Ge3Sn [P-4m2, #115], +2% biaxial strain in the (100) plane by PBE => mean atomic volume 27.7 Å³/atom
GeSi2N4 [Pm, #6], -1% biaxial strain in the (100) plane by PET-OMat-S (machine-learned potential) => mean atomic volume 11.1 Å³/atom
MgZn3O4 [P3m1], -1.6% biaxial strain in the (0001) plane by PBEsol+D3 => mean atomic volume 11.5 Å³/atom
CrNbCSi [R3m, #160], +2% biaxial strain in the (0001) plane by PBEsol => mean atomic volume 12.5 Å³/atom
MgZnO2 [R-3m, #166], +1% uniaxial strain along [11-20] by MACE-MPA-0 (machine-learned potential) => mean atomic volume 10.0 Å³/atom
SnSiC2 [P63mc], -1.6% biaxial strain in the (0001) plane by PET-OMAD-S+D3(BJ) (machine-learned potential) => mean atomic volume 12.5 Å³/atom
LaYPt4Ga4 [P4mm, #99], +2% biaxial strain in the (001) plane by PET-OMat-S (machine-learned potential) => mean atomic volume 19.4 Å³/atom
ZnCuIn4O8 [F-43m, #216] by PBE => mean atomic volume 13.1 Å³/atom
Sn5Ge4Si [Cm, #8], +1% uniaxial strain along [010] by revTPSS => mean atomic volume 28.5 Å³/atom
Fe3PtNi4 [P4/mmm], +1% uniaxial strain along [001] by EAM (force field) => mean atomic volume 11.3 Å³/atom
MoWO5 [I4mm, #107], at 9 GPa by r²SCAN+SOC => mean atomic volume 16.5 Å³/atom
HfNbO4 [Pc] by SevenNet-l3i5 (machine-learned potential) => mean atomic volume 11.2 Å³/atom
NiPtAg2Cu4 [P4/mmm, #123] by PET-OMAD-S (machine-learned potential) => mean atomic volume 13.0 Å³/atom
ZrV4N5 [Immm], -1.2% uniaxial strain along [100] by PBEsol => mean atomic volume 9.2 Å³/atom
GaSb-I by LDA => mean atomic volume 27.6 Å³/atom
InGaPBi [P3m1] by PBE => mean atomic volume 29.6 Å³/atom
SrAl2TiO6 [P4/mmm, #123] by PET-OMAD-S (machine-learned potential) => mean atomic volume 9.8 Å³/atom
Ta2O5 [Pbam, #55] by MACE-MPA-0+D3(BJ) (machine-learned potential) (remark: doubtful: it relaxed to a cell whose proportions differ from the given one's by over 8%) => mean atomic volume 16.6 Å³/atom [observed: Ta2O5 (Pmmm): volume 12.73 Å³/atom (diffraction)]
Ga2BP3 [Imm2, #44] by r²SCAN+D4 => mean atomic volume 16.9 Å³/atom
NbW2CN2 [P3m1, #156] by PBE => mean atomic volume 10.6 Å³/atom
Tl5Sb4Bi [Cm, #8] by PET-OMat-S (machine-learned potential) => mean atomic volume 39.9 Å³/atom
B2 MgAu [Pm-3m] by r2SCAN => mean atomic volume 17.4 Å³/atom [observed: volume 17.48 Å³/atom (diffraction)]
TaNb3As2Bi2 [Cm, #8], -4.5% biaxial strain in the (010) plane by PBEsol => mean atomic volume 18.8 Å³/atom
HgZn2Pb [F-43m, #216] by PET-OMat-S (machine-learned potential) => mean atomic volume 23.2 Å³/atom